Q: What does r2SCAN+U give for Sr₂FeWO₆ (SFWO) (P2₁, No. 4)?
A: The calculated direct gap Eg^dir is 1.44 eV.

Q: What does r2SCAN+U give for Rb2MnO4 (C2/m)?
A: The calculated band gap is 0.56 eV.

Q: What does r2SCAN give for LiThMnSi2 (P42/mmc)?
A: The net magnetization is 0.68 Bohr magnetons per atom.

Task: estimate the r2SCAN result for La6CoSi3 (C2/m).
Answer: ΔHf -0.50 eV per atom

Q: What does r2SCAN+rVV10 give for InTaS3I (P21) (remark: the magnetic order is undecided)?
A: The net magnetization is 0.11 Bohr magnetons per atom.

Q: What does r2SCAN+U give for Cr₂OsO₆ (P4₂/mnm, No. 136)?
A: The volume per atom is 10.2 Å3/atom.

Task: estimate the r2SCAN+U result for MnTcI₂Br₄ (P1, No. 1) (remark: the magnetic order is undecided).
Answer: maximum local magnetic moment 4.53 μ_B, magnetisation μ0M 0.00 T and energy change from FM to the most stable non-FM ordering -12.3 meV per magnetic atom

Task: estimate the PBE result for SrRuP (P2₁3, No. 198).
Answer: volume per atom 21.7 Å3/atom

Task: estimate the r2SCAN result for Cs₂Mg₄GeSb₂ (I4/mmm, No. 139).
Answer: bulk elastic modulus 24 GPa

Q: What does r2SCAN+U+rVV10 give for FeBrCl₂ (C2/c, No. 15)?
A: The ΔHf is -0.84 eV per atom.

Task: estimate the r2SCAN+rVV10 result for ZrVCrTl (F-43m).
Answer: volume per atom 18.2 Å3/atom

Task: estimate the r2SCAN result for TaOsGe (Pnma, No. 62).
Answer: ΔHf -0.23 eV per atom

Q: What does HSE06 give for NaAg₃O₂ (Ibam, No. 72)?
A: The calculated direct gap Eg^dir is 1.79 eV, the theoretical density is 6.43 g/cc and the decomposition energy ΔEd (compound minus competing phases) is -16 meV/atom.

Task: estimate the HSE06 result for Lu₂WO₆ (C2/c, No. 15).
Answer: volume per atom 12.4 Å3/atom
When Lu2WO6 (P2/c) is measured, the volume is 11.96 Å³/atom (300 K, diffraction).

Task: estimate the r2SCAN+rVV10 result for CsSrTeCl (P4/nmm, No. 129).
Answer: volume per atom 38.3 Å3/atom

Task: estimate the an optimally tuned hybrid (PBE-based) result for TiO₂ (titanium(IV) oxide) (C2/m, No. 12).
Answer: calculated direct–fundamental bandgap difference (optimally tuned hybrid functional) 0.28 eV, tuned amount of Fock exchange in the short range 21.0 % and Wannier spread Ω of the orbital used for tuning 1.09 Å²

Task: estimate the r2SCAN+rVV10 result for CoMnSe₂ (P-3m1, No. 164).
Answer: maximum local magnetic moment 4.24 μ_B, magnetisation μ0M 0.32 T and energy change from FM to the most stable non-FM ordering -23 meV per magnetic atom

Q: What does r2SCAN+U give for Na2Fe2MoO5 (P-1)?
A: The maximum local magnetic moment is 3.95 μ_B, the magnetisation μ0M is 0.97 T and the energy change from FM to the most stable non-FM ordering is -36.9 meV per magnetic atom.

Q: What does r2SCAN+U give for trirutile cobalt(II) tantalate?
A: The maximum local magnetic moment is 2.62 μ_B, the magnetisation μ0M is 0.00 T and the energy change from FM to the most stable non-FM ordering is -3 meV per magnetic atom.

Task: estimate the r2SCAN result for TcO₃ (technetium(VI) oxide) (Pmmm, No. 47).
Answer: theoretical density 4.46 g/cc, decomposition energy ΔEd (compound minus competing phases) 30 meV/atom, E_coh 5.13 eV per atom and electronic density of states at the Fermi level N(EF) 0.28 per eV per atom

Q: What does r2SCAN+rVV10 give for PrPd₇B (P4/nmm, No. 129)?
A: The volume per atom is 15.5 Å3/atom.

Q: What does PBE give for TaPtSi (Pnma, No. 62)?
A: The ΔHf is -0.71 eV per atom.

Task: estimate the PBE result for ZnScF5 (I41md).
Answer: theoretical density 3.12 g/cc, decomposition energy ΔEd (compound minus competing phases) 64 meV/atom and E_coh 4.76 eV per atom

Q: What does PBE give for EuGdCuTe3 (Cmcm)?
A: The ΔHf is -1.20 eV per atom.

Q: What does HSE06 give for Tl₄TiO₄ (Cm, No. 8)?
A: The net magnetization is 0.00 Bohr magnetons per atom.

Q: What does r2SCAN+U give for Mn₃TiO₆ (R3, No. 146)?
A: The maximum local magnetic moment is 4.14 μ_B, the magnetisation μ0M is 0.00 T and the energy change from FM to the most stable non-FM ordering is -22 meV per magnetic atom.

Task: estimate the r2SCAN+rVV10 result for Ba₂YAlSe₅ (P2₁/m, No. 11).
Answer: theoretical density 4.85 g/cc, decomposition energy ΔEd (compound minus competing phases) 84 meV/atom and E_coh 4.85 eV per atom

Task: estimate the r2SCAN result for Li3Mn2Nb3O12 (R3) (remark: the magnetic order is undecided).
Answer: net magnetization 0.10 Bohr magnetons per atom

Q: What does r2SCAN give for CaMnGa (P4/nmm, No. 129)?
A: The ΔHf is -0.35 eV per atom.

Task: estimate the r2SCAN result for Sm5CuPb3 (P63/mcm) (remark: 4f moments left out; the magnetic order is undecided).
Answer: net magnetization 0.17 Bohr magnetons per atom

Task: estimate the r2SCAN result for NaHS (sodium sulfhydrate) (P2₁/m, No. 11).
Answer: net magnetization 0.00 Bohr magnetons per atom

Q: What does r2SCAN+rVV10 give for Cs₂LiYBi₂ (P-4m2, No. 115)?
A: The volume per atom is 39.7 Å3/atom.